K2O2 (Cmce): theory against experiment

### Volume
| source | value | notes |
|---|---|---|
| LAK | 18.76 Å³/atom | calculated |
| PET-MAD-S 1.6+D3(BJ) (machine-learned potential) | 18.32 Å³/atom | calculated |
| HSE06 | 19.1 Å³/atom | calculated |
| PET-OMATPES (a learned potential that was trained on r2SCAN), at its own relaxed structure and not DFT's | 18.94 Å³/atom | calculated |
| PBE | 19.71 Å³/atom | calculated |
| PET-MAD (a learned potential that was trained on r2SCAN), at its own relaxed structure and not DFT's | 18.68 Å³/atom | calculated |
| revPBE | 20.93 Å³/atom | calculated |
| r²SCAN | 18.78 Å³/atom | calculated |
| BEEF-vdW | 20.28 Å³/atom | calculated |
| PBEsol | 18.49 Å³/atom | calculated |
| WC | 18.35 Å³/atom | calculated |
| LDA | 17.26 Å³/atom | calculated |
| PBE0 | 19.01 Å³/atom | calculated |
| vdW-DF2 | 19.97 Å³/atom | calculated |
| expt. | 19.10 Å³/atom | diffraction |

### Highest zone-center phonon (calculated without LO-TO splitting)
| source | value | notes |
|---|---|---|
| HSE06 | 894 cm⁻¹ | calculated |
| r²SCAN | 841 cm⁻¹ | calculated |
| r2SCAN+rVV10 | 845 cm⁻¹ | calculated |
| expt. | 762 cm⁻¹ | powder, Raman |

### Formation energy
| source | value | notes |
|---|---|---|
| PBE | -1.048 eV/atom | calculated |
| r2SCAN0 | -1.132 eV/atom | calculated |
| r²SCAN | -1.18 eV/atom | calculated |
| r2SCAN+D3 | -1.239 eV/atom | calculated |
| r2SCANh | -1.16 eV/atom | calculated |
| PBE+D3 | -1.159 eV/atom | calculated |
| LDA | -1.338 eV/atom | calculated |
| WC | -1.3 eV/atom | calculated |
| optB88-vdW | -1.303 eV/atom | calculated |
| MS2 | -1.139 eV/atom | calculated |
| HSE06 | -1.026 eV/atom | calculated |
| SevenNet-0 (machine-learned potential) | -1.093 eV/atom | calculated |
| MACE-MPA-0+D3(BJ) (machine-learned potential) | -1.285 eV/atom | calculated |
| PBE0 | -1.04 eV/atom | calculated |
| expt. | -494.1 kJ/mol, or -1.28 eV/atom | formation enthalpy, 298.15 K |
| expt. | -495.8 kJ/mol, or -1.285 eV/atom | formation enthalpy, 298 K |
| expt. | -493.7 kJ/mol, or -1.2792 eV/atom | formation enthalpy, single crystal, 298 K |
| expt. | -496 kJ/mol, or -1.29 eV/atom | formation enthalpy, 298 K |